{"compound": "NbCo2", "space_group": "No. 194", "system": "-1.5% uniaxial strain along [0001]", "method": "HISS", "total magnetic moment per atom [μB per atom]": 1.53}
{"compound": "NaTbO2", "space_group": "No. 74", "method": "r2SCAN meta-GGA", "total magnetic moment per atom [μB per atom]": 1.50}
{"compound": "Cu2MnGeS4", "space_group": "I-42m", "system": "-1% biaxial strain in the (001) plane", "method": "HSE06 hybrid DFT", "total magnetic moment per atom [μB per atom]": 0.62}
{"compound": "GdCo2Ge2", "space_group": "No. 139", "system": "+4.5% shear strain between [001] and [100]", "method": "DFT (PBEsol)", "total magnetic moment per atom [μB per atom]": 0.00}
{"compound": "cubic KMnCl3", "system": "at 4 GPa", "method": "PBEsol+U", "total magnetic moment per atom [μB per atom]": 0.00}
{"compound": "RhCo3Ni2", "space_group": "Amm2", "system": "+2.4% biaxial strain in the (001) plane, other dimensions held", "method": "DFT (PBEsol)", "total magnetic moment per atom [μB per atom]": 1.24}
{"compound": "FeSnAl", "space_group": "No. 107", "method": "DFT-LDA", "total magnetic moment per atom [μB per atom]": 0.31}
{"compound": "CeIn2", "space_group": "No. 65", "method": "r2SCAN meta-GGA", "total magnetic moment per atom [μB per atom]": 0.00}
{"compound": "MnFeCo3Ni3", "space_group": "No. 99", "system": "+3.6% biaxial strain in the (001) plane", "method": "DFT-LDA", "total magnetic moment per atom [μB per atom]": 1.27}
{"compound": "LiNbO3-type TiMnO3", "system": "at 7.5 GPa", "method": "LDA+U", "total magnetic moment per atom [μB per atom]": 0.00}
{"compound": "Ba2LaRuO6", "space_group": "No. 148", "system": "+2% uniaxial strain along [0001]", "method": "MGGAC", "total magnetic moment per atom [μB per atom]": 0.30}
{"compound": "FeCu", "space_group": "No. 123", "method": "r2SCAN-L", "total magnetic moment per atom [μB per atom]": 1.38, "experiment": "FeCu (alloy, Fm-3m): saturation moment per atom 1.162 μB (0 K, saturation magnetization)"}
{"compound": "Na2CoS2", "space_group": "No. 72", "method": "DFT (PBEsol)", "total magnetic moment per atom [μB per atom]": 0.59}
{"compound": "NdNi4Cu", "space_group": "No. 65", "system": "+1.5% biaxial strain in the (001) plane", "method": "DFT (PBEsol)", "remark": "doubtful: the run may have ended in a false, metastable or unconverged electronic or spin state", "total magnetic moment per atom [μB per atom]": 0.40}
{"compound": "Sr2Ti2O5", "space_group": "No. 47", "system": "on the lattice of Ba2Ti2O5", "method": "r2SCAN meta-GGA", "remark": "doubtful", "total magnetic moment per atom [μB per atom]": 0.08}
{"compound": "Ca2IrAlO6", "space_group": "No. 12", "method": "DFT (PBEsol)", "total magnetic moment per atom [μB per atom]": 0.08}
{"compound": "B19 TiAu", "system": "at 2.5 GPa", "method": "DFT (PBEsol)", "remark": "doubtful", "total magnetic moment per atom [μB per atom]": 0.25}
{"compound": "MgMn4S4Te", "space_group": "No. 119", "method": "PBEsol+SOC", "total magnetic moment per atom [μB per atom]": 1.96}
{"compound": "TiVSn2S8", "space_group": "No. 10", "system": "+2% biaxial strain in the (001) plane, other dimensions held", "method": "r2SCAN+D3(BJ)", "total magnetic moment per atom [μB per atom]": 0.09}
{"compound": "Ca3NiN3", "space_group": "Cmcm", "method": "DFT (PBEsol)", "total magnetic moment per atom [μB per atom]": 0.14}
{"compound": "Al2IrCrO8", "space_group": "Cmmm", "system": "on the lattice of Sc2IrCrO8", "method": "DFT (PBEsol)", "total magnetic moment per atom [μB per atom]": 0.20}
{"compound": "Hf2CrSi2", "space_group": "No. 12", "system": "spins ferromagnetic", "method": "MS1", "total magnetic moment per atom [μB per atom]": 0.33}
{"compound": "Tl2LiTiCl6", "space_group": "No. 164", "method": "r2SCAN meta-GGA", "total magnetic moment per atom [μB per atom]": 0.10}
{"compound": "BeMnTe2", "space_group": "I-42d", "system": "on the lattice of BeZnTe2", "method": "HSE06 hybrid DFT", "total magnetic moment per atom [μB per atom]": 1.25}
{"compound": "InMnGaF6", "space_group": "No. 149", "method": "TASK", "total magnetic moment per atom [μB per atom]": 0.56}
{"compound": "CsUZrTe5", "space_group": "No. 51", "system": "+0.75% shear strain between [001] and [010]", "method": "PBEsol+SOC", "remark": "doubtful", "total magnetic moment per atom [μB per atom]": 0.17}
{"compound": "MnRhCoSi", "space_group": "No. 216", "system": "-3% biaxial strain in the (001) plane", "method": "DFT (PBEsol)", "total magnetic moment per atom [μB per atom]": 1.19}
{"compound": "Mg2RuFeO6", "space_group": "No. 146", "system": "R3 order with 54% unlike pairs", "method": "MGGAC", "remark": "doubtful", "total magnetic moment per atom [μB per atom]": 0.80}
{"compound": "Mn2NiMoO6", "space_group": "No. 146", "system": "at 6 GPa", "method": "r2SCAN meta-GGA", "remark": "doubtful", "total magnetic moment per atom [μB per atom]": 0.80}
{"compound": "Zr3VTa6Si8", "space_group": "No. 1", "method": "r2SCAN meta-GGA", "total magnetic moment per atom [μB per atom]": 0.10}
{"compound": "UCo2Ge2", "space_group": "No. 139", "system": "+2.4% biaxial strain in the (001) plane", "method": "PBEsol+SOC", "remark": "doubtful: the cells may be in different spin or electronic states, so their differences needn't come from the stated change", "total magnetic moment per atom [μB per atom]": 0.08}
{"compound": "thortveitite-type Mn2P2O7", "method": "HSE06 hybrid DFT", "total magnetic moment per atom [μB per atom]": 0.91}